{"formula": "BaAgO2", "sg": "P4/mmm", "xc": "B1WC", "volume [Å³ per atom]": 16.1}
{"formula": "Ga3Al3P4Bi2", "sg": "Pmm2, no. 25", "xc": "PET-MAD-S 1.6 (machine-learned potential)", "volume [Å³ per atom]": 23.7}
{"formula": "ScLa2Y", "sg": "P4/mmm", "xc": "hybrid DFT (HSE06)", "volume [Å³ per atom]": 34.1}
{"formula": "TiTa2Sb", "sg": "P4_2/mmc, no. 131", "xc": "DFT-PBEsol", "volume [Å³ per atom]": 17.7}
{"formula": "InGa2AlAs4", "sg": "Pmm2", "case": "+1.6% biaxial strain in the (100) plane", "xc": "DFT-PBEsol", "volume [Å³ per atom]": 24.5}
{"formula": "TiTa2Mo6", "sg": "P-31m, no. 162", "xc": "hybrid DFT (HSE06)", "volume [Å³ per atom]": 15.9}
{"formula": "VPtGe", "sg": "P2_1/m, no. 11", "case": "(100) biaxial strain, ε = +1.5%", "xc": "hybrid DFT (HSE06)", "volume [Å³ per atom]": 14.5}
{"formula": "In3PAs2", "sg": "Pmm2, no. 25", "xc": "N12", "volume [Å³ per atom]": 27.0}
{"formula": "TaAl", "sg": "P4/nmm, no. 129", "xc": "BLYP", "volume [Å³ per atom]": 18.1}
{"formula": "BeZn4SeTe4", "sg": "Imm2", "xc": "DFT-PBEsol", "volume [Å³ per atom]": 25.6}
{"formula": "Pd2B", "sg": "P6_3/mmc, no. 194", "measured": "Pd2B (Pnnm): volume 12.47 Å³/atom (diffraction)", "xc": "AM05", "volume [Å³ per atom]": 12.0}
{"formula": "Ba3Zn2", "sg": "P-3m1, no. 164", "xc": "PET-OMAD-S (machine-learned potential)", "volume [Å³ per atom]": 38.3}